Computed values

| formula | symmetry | case | theory | result | lab value |
|---|---|---|---|---|---|
| Co5 Pd3 | P-6m2 | - | GGA-PBE | cell parameter a 2.639 angstrom; c 16.88 angstrom; density ρ 10.01 g/cm³; mean nearest-neighbour (NN) spacing 2.524 angstrom; minimum first-shell distance around Co 2.456 angstrom; longest Co–X distance (X = first-shell neighbor) 2.639 angstrom | - |
| Si2 Ti1 V1 | Cmmm | uniaxial [001] strain of +1.5% | MS2 | average volume per atom 13.8 Å³/atom | - |
| ZrNiSn half-Heusler | - | +2% isotropic strain within the (001) plane | GGA-PBEsol | average volume per atom 19.2 Å³/atom | unstrained ZrNiSn (F-43m): volume = 18.91 Å³/atom (diffraction) |
| Cd3 Pb1 Se4 | R3m | - | r²SCAN | electron effective mass 0.24 mₑ | - |